How well do first-principles methods describe Ni3(PO4)2 (P21/c)?

### Volume
| source | value | notes |
|---|---|---|
| r2SCAN | 11.77 Å³/atom | calculated |
| r²SCAN+U | 11.89 Å³/atom | calculated |
| experiment | 10.65 Å³/atom | diffraction |
| experiment | 10.65 Å³/atom | diffraction |

### Band gap
| source | value | notes |
|---|---|---|
| r2SCAN | 2.10 eV | calculated |
| r²SCAN+U | 3.53 eV | calculated |
| experiment | 4.74 eV | powder, diffuse reflectance |